Computed values

* LaAgF<sub>4</sub> [R-3m, #166]: SevenNet-l3i5 (machine-learned potential) formation energy -3.10 eV atom⁻¹
* HfSnSe<sub>4</sub> [Cm, #8]: MACE-MPA-0+D3(BJ) (machine-learned potential) volume 25.5 A^3/atom
* CoB [Pnma, #62]: DFT-PBEsol lattice constant a 5.078 Å, unit-cell edge length b 3.051 Å, cell parameter along the c axis 3.882 Å, density 7.702 g cm⁻³, average distance from each atom to its closest neighbor 1.952 Å, mean interatomic distance between cobalt and its 7 nearest neighbouring atoms 2.090 Å; vs measured: a = 5.25, b = 3.042, c = 3.956 Å (powder X-ray diffraction, on the paper's own axes), density 7.25 g/cm³ (orthorhombic)
* AlCu [P4/mmm], (110) surface, 11.8 Å film: DFT-PBE DOS within ~0.2 eV of E<sub>F</sub> 0.340 states/eV per atom
* GeSiO<sub>4</sub> [Cmmm, #65], tin dopant on a germanium site, 1 in 4: DFT-PBE computed largest eigenvalue gap in the neighborhood of the Fermi level 2.411 eV, computed electronic gap between occupied and empty levels 2.411 eV
* CoAuSi<sub>2</sub> [Pmn2<sub>1</sub>, #31], (100) face, 3.5 Å film: PET-OMat-S (machine-learned potential) surface formation energy 1.04 J/m²
* YB6 [Pm-3m], neutral Y vacancy, 28-atom cell: optB88-vdW DOS within ~0.4 eV of E<sub>F</sub> 0.063 states/eV per atom
* WMoO<sub>4</sub> [P-6m2, #187], antimony dopant on a tungsten site, 1 in 4: PBE0 computed largest eigenvalue gap in the neighborhood of the Fermi level 0.604 eV, computed electronic gap between occupied and empty levels 0.604 eV, total spin moment per cell 0.999 μ_B, maximum spin magnetic moment on a single atom 0.112 μ_B
* D019 Ti<sub>3</sub>Sn [P6<sub>3</sub>/mmc, #194], (0001) face, 4.7 Å film: DFT-PBEsol E<sub>vac</sub> − E<sub>F</sub> 4.33 eV
* Sn<sub>2</sub>Ge<sub>2</sub>Se<sub>5</sub>O<sub>3</sub>, freestanding sheet: DFT-HSE06 computed band gap 0.40 eV
* fcc Ir [Fm-3m], (001) surface, 13.4 Å film: PBE+rVV10L DOS within ~0.2 eV of E<sub>F</sub> 1.085 states/eV per atom
* Mg4As2BrCl [P2/m]: PBE+D3 volume 22.3 A^3/atom
* Ga<sub>2</sub>AlPAs<sub>2</sub> [C2, #5]: DFT-PBE (remark: doubtful: it includes the strain energy of another functional's geometry) formation energy -0.41 eV atom⁻¹
* Heusler LuCu2In [Fm-3m]: DFT-PBEsol volume 16.8 A^3/atom; vs measured: volume 17.24 Å³/atom (diffraction)
* double hexagonal close-packed La, (0001) face, 6.1 Å film: AM05 surface formation energy 0.88 J/m²
* GeSi<sub>9</sub> [Imm2, #44]: DFT-PBEsol computed largest eigenvalue gap in the neighborhood of the Fermi level 0.541 eV, computed electronic gap between occupied and empty levels 0.541 eV
* Sn<sub>2</sub>S<sub>3</sub>Se [Pm, #6], freestanding sheet, 1 layer: rev-vdW-DF2 computed band gap 1.00 eV
* ThMn<sub>2</sub>Ge<sub>2</sub> [I4/mmm, #139], (100) face, 4.0 Å film: SevenNet-l3i5 (machine-learned potential) surface formation energy 1.60 J/m²
* gamma-TaNO: SevenNet-0 (machine-learned potential) formation energy -1.95 eV atom⁻¹
* Na<sub>2</sub>Sb<sub>4</sub>O<sub>11</sub> [R-3c, #167], neutral sodium vacancy defect, 34-atom cell, from the pure elements: DFT-r2SCAN formation energy 5.76 eV
* AgCuSn [I4/mmm, #139], (001) face, 18.9 Å film: DFT-r2SCAN surface formation energy 0.51 J/m²
* TiNbAlC [P-6m2], (11-20) surface, 4.6 Å film: DFT-PBEsol DOS within ~0.2 eV of E<sub>F</sub> 0.760 states/eV per atom
* LuAl<sub>3</sub>O<sub>6</sub> [Cm, #8]: MACE-MPA-0+D3(BJ) (machine-learned potential) modulus of rigidity (Hill average) 75.69 GPa, Young's modulus E in the Hill approximation 197.1 GPa, maximum phonon frequency at Γ (simulation cell) 782.8 1/cm, Poisson's ratio from the Hill-averaged bulk and shear moduli 0.302, polycrystalline longitudinal sound velocity 7.021 km s⁻¹, isotropic aggregate V<sub>S</sub> 3.739 km s⁻¹
* CsKF<sub>2</sub> [P4/mmm, #123]: vdW-DF2 computed largest eigenvalue gap in the neighborhood of the Fermi level 4.899 eV, computed electronic gap between occupied and empty levels 4.899 eV